According to PBE, rock-salt LaP (Fm-3m) has a volume per atom of 27.7 A^3/atom. As measured, LaP (Fm-3m) has a volume of 27.18 Å³/atom (diffraction).